Computed values

[PET-OMat-S (machine-learned potential)] VTiSi2 in Pmmm: incompressibility = 147 GPa
[SevenNet-l3i5 (machine-learned potential)] InSc3Y2N6 in P3m1, #156: incompressibility = 178 GPa
[MACE-MPA-0 (machine-learned potential)] In4Si3O12 in I-43d, #220: incompressibility = 73 GPa
[CHGNet 0.3.0 (machine-learned potential)] Ga4As3P in P-43m, #215: incompressibility = 52 GPa
[PET-OMat-S (machine-learned potential)] Ca3Cu2FeO6 in P4/mmm: incompressibility = 111 GPa
[DFT (r2SCAN)] ε-FeSi in P213: incompressibility = 245 GPa; vs lab value: bulk modulus = 160 GPa (B20, powder, neutron diffraction)
[DFT-PBE] Rb2S in Fm-3m, #225, fixed K2S cell: incompressibility = 29 GPa
[DFT-PBEsol] NbTa4N5 in P-6m2, #187: incompressibility = 359 GPa
[PBE+U] cubic TiPbO3, Pm-3m starting model: incompressibility = 178 GPa; vs lab value: TiPbO3 (tetragonal perovskite, P4mm): bulk modulus = 85.7 GPa (X-ray diffraction)
[DFT (r2SCAN)] rutile CoF2: incompressibility = 120 GPa; vs lab value: bulk modulus = 110.41 GPa (rutile, 298 K, adiabatic, Hill average from single-crystal elastic constants, ultrasonic pulse)
[PBE+D3(BJ)] AlBNAs in P-6m2, #187: incompressibility = 81 GPa
[SevenNet-l3i5 (machine-learned potential)] InSc2N3 in P-3m1, #164: incompressibility = 180 GPa
[DFT (r2SCAN)] antifluorite Mg2Si: incompressibility = 58 GPa; vs lab value: bulk modulus = 55 GPa
[MACE-MPA-0 (machine-learned potential)] La3Sn2N3O4 in Immm: incompressibility = 150 GPa
[MACE-MPA-0 (machine-learned potential)] PtSn2HfSe8 in C2/m, #12: incompressibility = 26 GPa
[MACE-MPA-0 (machine-learned potential)] Li4In2GaSb in R-3m: incompressibility = 30 GPa
[MACE-MPA-0 (machine-learned potential)] Al6NbTa in C2/m, #12: incompressibility = 161 GPa
[PET-OMAD-S (machine-learned potential)] Al4PAs3 in I-42m, #121: incompressibility = 71 GPa
[PBE+D3(BJ)] In2O3 in Fdd2: incompressibility = 133 GPa; vs lab value: In2O3 (cubic, Ia-3): bulk modulus = 178.9 GPa
[DFT-PBE] ZnAg6Si in Pmm2, #25: incompressibility = 92 GPa
[PW91] AuCu3-type In3Y: incompressibility = 54 GPa
[MACE-MPA-0 (machine-learned potential)] Cu3CoW2Ti2 in I4mm, #107: incompressibility = 192 GPa
[PET-OMat-S+D3(BJ) (machine-learned potential)] In3P2As in Cm: incompressibility = 61 GPa
[MACE-MPA-0 (machine-learned potential)] Pb2FeH6 in Fm-3m: incompressibility = 59 GPa